With DFT-PBEsol, we obtain for a Sb_Si center (site 4 of 4) in silica (SiO₂) [#5] (5% Sb) an a-axis length of 7.841 angstrom, a lattice parameter b of 11.97 angstrom, a lattice constant c of 4.916 angstrom, an average of the 4 shortest interatomic distances from the doping site of 1.971 angstrom and a ΔV_atom/V_atom of 1.814 %.
With DFT-r2SCAN, we obtain for AuCaBa₂ [#99] an a-axis length of 3.935 angstrom and a lattice constant c of 10.73 angstrom.
With DFT-r2SCAN, we obtain for an As_N center in MoTaN [#129] (12.5% As) an a-axis length of 3.136 angstrom, a lattice constant c of 7.925 angstrom, an average of the 6 shortest interatomic distances from the doping site of 2.433 angstrom and a ΔV_atom/V_atom of 5.303 %.
Calculations on chalcopyrite lithium aluminum telluride with DFT-r2SCAN yield an a-axis length of 6.389 angstrom and a lattice constant c of 11.83 angstrom. Experimentally, it has a = 6.351, c = 11.691 Å.
Calculations on Zn₂Fr₂Te₃ [#2] with DFT-r2SCAN yield an a-axis length of 4.525 angstrom, a lattice parameter b of 7.881 angstrom and a lattice constant c of 8.586 angstrom.
With DFT-PBEsol, we obtain for CoRh₂Mo [#25] an a-axis length of 3.747 angstrom, a lattice parameter b of 3.728 angstrom, a lattice constant c of 7.450 angstrom, a crystallographic density Dx of 11.51 g/cm³, a nearest-neighbor distance averaged over all atoms of 2.603 angstrom and a mean interatomic distance between rhodium and its 12 nearest neighbouring atoms of 2.650 angstrom.
Calculations on a vanadium-for-Hf substitution in HfAsP [#129] (1 in 8) with DFT-r2SCAN yield an a-axis length of 3.611 angstrom, a lattice constant c of 7.875 angstrom, an average of the 9 shortest interatomic distances from the doping site of 2.639 angstrom and a ΔV_atom/V_atom of -1.925 %.
With DFT-r2SCAN, we obtain for AuCuIn2Sn4 [P2/m] an a-axis length of 5.872 angstrom, a lattice parameter b of 4.334 angstrom, a lattice constant c of 7.843 angstrom, a crystallographic density Dx of 8.030 g/cm³, a nearest-neighbor distance averaged over all atoms of 2.763 angstrom and a mean interatomic distance between gold and its 8 nearest neighbouring atoms of 2.879 angstrom.
With DFT-PBEsol, we obtain for SnRhMnTi [#216] an a-axis length of 6.137 angstrom.
With DFT-r2SCAN, we obtain for a Li_Au center in auricupride (Cu₃Au) (1 in 8) an a-axis length of 3.723 angstrom, an average of the 12 shortest interatomic distances from the doping site of 2.589 angstrom and a ΔV_atom/V_atom of -1.125 %.
With DFT-PBEsol, we obtain for an Au_Co center (site 3 of 3) in PtCo₆Ir [#47] (1 in 24) an a-axis length of 2.597 angstrom, a lattice parameter b of 5.207 angstrom, a lattice constant c of 6.987 angstrom, an average of the 12 shortest interatomic distances from the doping site of 2.575 angstrom and a ΔV_atom/V_atom of 1.768 %.
With DFT-r2SCAN, we obtain for Ga substituting for Si in Mn2Co3Si [Cmmm] (1 in 6) an a-axis length of 3.982 angstrom, a lattice parameter b of 12.01 angstrom, a lattice constant c of 5.632 angstrom, an average of the 8 shortest interatomic distances from the doping site of 2.451 angstrom and a ΔV_atom/V_atom of 0.589 %.
With r²SCAN+D3(BJ), we obtain for BSeS [#2] an a-axis length of 4.125 angstrom, a lattice parameter b of 5.692 angstrom and a lattice constant c of 6.272 angstrom.
Calculations on an Au_Ag center (site 1 of 2) in AgBaO₂ [#123] (25% Au) with DFT-r2SCAN yield an a-axis length of 4.289 angstrom, a lattice constant c of 3.662 angstrom, an average of the 4 shortest interatomic distances from the doping site of 2.038 angstrom and a ΔV_atom/V_atom of 0.622 %.
Calculations on FeMn₃ [#139] with DFT-PBEsol (remark: doubtful) yield an a-axis length of 3.489 angstrom, a lattice constant c of 13.79 angstrom, a crystallographic density Dx of 8.732 g/cm³, a nearest-neighbor distance averaged over all atoms of 2.448 angstrom and a separation of the closest pair of atoms of 2.447 angstrom.
With r²SCAN+D3(BJ), we obtain for In₃BiSe₆ [#11] an a-axis length of 11.15 angstrom, a lattice parameter b of 4.032 angstrom and a lattice constant c of 13.14 angstrom.
With DFT-HSE06, we obtain for a S_O center (site 4 of 4) in monoclinic lanthanum tantalate (1 in 16) an a-axis length of 7.912 angstrom, a lattice parameter b of 5.693 angstrom, a lattice constant c of 7.786 angstrom, an average of the 2 shortest interatomic distances from the doping site of 2.419 angstrom and a ΔV_atom/V_atom of 4.883 %.
Calculations on Al substituting for Ge in A15 Mo3Ge [Pm-3n] (25% Al) with DFT-r2SCAN yield an a-axis length of 4.942 angstrom, an average of the 12 shortest interatomic distances from the doping site of 2.765 angstrom and a ΔV_atom/V_atom of 0.118 %.
Calculations on RuSc₆P₂ [#157] with DFT-r2SCAN yield an a-axis length of 7.193 angstrom and a lattice constant c of 3.862 angstrom.
Calculations on Cr3N [P6322] with DFT-r2SCAN yield an a-axis length of 4.633 angstrom, a lattice constant c of 4.305 angstrom, a crystallographic density Dx of 7.055 g/cm³, a nearest-neighbor distance averaged over all atoms of 1.904 angstrom and a separation of the closest pair of atoms of 1.904 angstrom.
With DFT-PBEsol, we obtain for ZnCo₆Ti₅ [#71] an a-axis length of 4.121 angstrom, a lattice parameter b of 5.850 angstrom, a lattice constant c of 12.37 angstrom, a crystallographic density Dx of 7.329 g/cm³, a nearest-neighbor distance averaged over all atoms of 2.494 angstrom and a separation of the closest pair of atoms of 2.483 angstrom.
With DFT-r2SCAN, we obtain for LaCa₃Sr₂Te₆ [#12] an a-axis length of 20.03 angstrom, a lattice parameter b of 4.580 angstrom and a lattice constant c of 9.210 angstrom.
Calculations on Hf2SnSSe5 [Cm] with HSE06+D3 yield an a-axis length of 6.515 angstrom, a lattice parameter b of 11.22 angstrom, a lattice constant c of 6.372 angstrom, a crystallographic density Dx of 6.439 g/cm³, a nearest-neighbor distance averaged over all atoms of 2.612 angstrom and an interaxial angle β in the conventional cell of 90.48 degrees.
With DFT-r2SCAN, we obtain for a Se_N center (site 1 of 5) in Ga₈N₅P₃ [#156] (1 in 15) an a-axis length of 3.481 angstrom, a lattice constant c of 22.65 angstrom, an average of the 4 shortest interatomic distances from the doping site of 2.481 angstrom and a ΔV_atom/V_atom of 3.319 %.
Calculations on GaZn₅Mn₂ [#55] with DFT-r2SCAN yield an a-axis length of 5.400 angstrom, a lattice parameter b of 10.80 angstrom and a lattice constant c of 3.804 angstrom.
Calculations on AlGaPdLa [#160] with DFT-r2SCAN yield an a-axis length of 4.272 angstrom, a lattice constant c of 16.53 angstrom, a crystallographic density Dx of 6.522 g/cm³, a nearest-neighbor distance averaged over all atoms of 2.709 angstrom and a separation of the closest pair of atoms of 2.530 angstrom.
With DFT-HSE06, we obtain for a Zn_Ge center in Ge₂N₂O [#8] (1 in 12) an a-axis length of 5.816 angstrom, a lattice parameter b of 9.451 angstrom, a lattice constant c of 5.171 angstrom, an average of the 4 shortest interatomic distances from the doping site of 1.959 angstrom and a ΔV_atom/V_atom of 2.279 %.
With DFT-r2SCAN, we obtain for N substituting for O in ilmenite NiTiO3 [R-3] (1 in 24) (remark: not the ground state) an a-axis length of 5.023 angstrom, a lattice constant c of 13.70 angstrom, an average of the 4 shortest interatomic distances from the doping site of 1.975 angstrom and a ΔV_atom/V_atom of -0.328 %.
With DFT-r2SCAN, we obtain for a Li_Sn center in SnCu₂Te₃ [#8] (1 in 5) an a-axis length of 7.445 angstrom, a lattice parameter b of 12.94 angstrom, a lattice constant c of 4.282 angstrom, an average of the 4 shortest interatomic distances from the doping site of 2.711 angstrom and a ΔV_atom/V_atom of -1.983 %.
Calculations on Ag substituting for Pd (next to 2 Co, 5 Ni and 5 Pd) in Co2Pd3Ni3 [Cm] (1 in 9) with DFT-r2SCAN yield an a-axis length of 10.87 angstrom, a lattice parameter b of 2.658 angstrom, a lattice constant c of 8.782 angstrom, an average of the 12 shortest interatomic distances from the doping site of 2.702 angstrom and a ΔV_atom/V_atom of 0.783 %.
Calculations on molybdenum mononitride (MoN) [#156] with DFT-r2SCAN yield an a-axis length of 2.863 angstrom and a lattice constant c of 2.838 angstrom.
With DFT-r2SCAN, we obtain for a Ni_Cu center (site 2 of 2) in BiCuO₂ [#2] (1 in 6) an a-axis length of 3.596 angstrom, a lattice parameter b of 5.962 angstrom, a lattice constant c of 6.805 angstrom, an average of the 2 shortest interatomic distances from the doping site of 1.767 angstrom and a ΔV_atom/V_atom of -0.324 %.